* fcc Ca: BEEF-vdW shear modulus (isotropic average) 8.37 GPa, Young's modulus (isotropic average) 21.5 GPa, isotropic Poisson's ratio 0.283, c11 21.5 GPa, c12 14.0 GPa, c13 14.0 GPa; vs expt.: shear modulus = 7.35 GPa, Young's modulus = 19.61 GPa (sublimed calcium, Martens mirror extensometer), Poisson's ratio = 0.31 (fcc, polycrystal), C11 = 27.8 GPa (inelastic neutron scattering), C12 = 18.22 GPa (inelastic neutron scattering)
* Nb in Im-3m: DFT (LDA) shear modulus (isotropic average) 23.2 GPa, Young's modulus (isotropic average) 66.9 GPa, isotropic Poisson's ratio 0.442, c11 276 GPa, c12 150 GPa, c13 150 GPa; vs expt.: shear modulus = 37.5 GPa (bcc, polycrystal, 298 K), Young's modulus = 100 GPa (bcc, 293 K), Poisson's ratio = 0.4 (polycrystal, 295 K), C11 = 245.5 GPa (single crystal, 298 K), C12 = 134.5 GPa (bcc, single crystal, 300 K, adiabatic)